Computed values

| formula | symmetry | system | expt. | method | remark | result |
|---|---|---|---|---|---|---|
| RuFe5Ti3SiGe2 | Cm | - | - | r2SCAN meta-GGA | - | transverse wave speed cT in a polycrystalline solid 4.296 km/s; θD from elastic constants 619.9 K |
| TlMnCl3 | Pnma | (010) surface, 7.5 Å film | - | HSE06 hybrid DFT | - | surface energy 0.1 J m-2 |
| Mo2TaB2 | P4/mbm | point defect C_B, 1 of 12 replaced | - | r2SCAN meta-GGA | - | a-axis lattice constant 6.087 Å; length of lattice vector c 3.175 Å; mean distance between the dopant and the closest atom 1.887 Å; change in average atomic volume -0.427 % |
| V2NbTa2C5 | R3m | neutral V vacancy (site 1 of 2), 40-atom cell, from the pure elements | - | GGA-PBEsol | - | E_form 5.1 eV |
| NbVO5 | P4/nmm | (100) surface, 6.8 Å film | - | SevenNet-l3i5+D3(BJ) (machine-learned potential) | - | surface energy 0.6 J m-2 |
| Cu2Pd6Ge | C2/m | (001) surface plane, 15.4 Å thick | - | HISS | - | calculated band-gap energy 0.0 eV |
| Zn2AuPd8 | C2/m | - | - | GGA-PBEsol | - | near-Fermi-level density of states (DOS, window half-width ≈ 0.4 eV) 0.844 states/eV per atom; Hill-averaged shear modulus GH 54.88 GPa; Young's modulus (Voigt–Reuss–Hill average) 149.9 GPa; ν (Hill average) 0.366; polycrystalline longitudinal sound velocity 4.598 km/s; transverse wave speed cT in a polycrystalline solid 2.114 km/s |
| Mo2Se3Te | P-6m2 | point defect Br_Te, 1 of 6 replaced | - | r2SCAN+D3(BJ) | doubtful | cell spin magnetic moment 0.248 Bohr magnetons; highest spin moment of any atom 0.052 Bohr magnetons |
| CoAl5 | P-3m1 | (10-10) surface, 12.1 Å film | - | HISS | doubtful | vacuum work function 4.1 eV |
| PdTiZr2Te8 | Pm | nanosheet, 1 monolayer | - | rVV10 | - | vacuum work function 4.8 eV |
| ZnPd2Mg6 | P-3m1 | - | - | r2SCAN meta-GGA | - | a-axis lattice constant 4.624 Å; length of lattice vector c 8.633 Å |
| cadmium monoxide | Fm-3m | - | volume = 12.95 Å³/atom (diffraction) | DFT-LDA | - | cell volume per atom 13 Å³/atom |
| Sb4S2SeTe3 | P1 | point defect Br_Se, 1 of 4 replaced | - | rVV10 | doubtful | energy of substitution -0.5 eV |
| Ir2Mg | P63/mmc | - | volume = 16.17 Å³/atom (diffraction) | r2SCAN meta-GGA | - | cell volume per atom 16 Å³/atom |
| Al4InAs3Sb2 | Imm2 | - | - | r2SCAN meta-GGA | - | calculated band-gap energy 1.3 eV |
| Ba2GaBi5 | I4mm | Pb substituting for Bi (12-fold site), 1 in 20 | - | HSE06 hybrid DFT | doubtful: it includes the strain energy of another functional's geometry | energy of substitution -0.2 eV |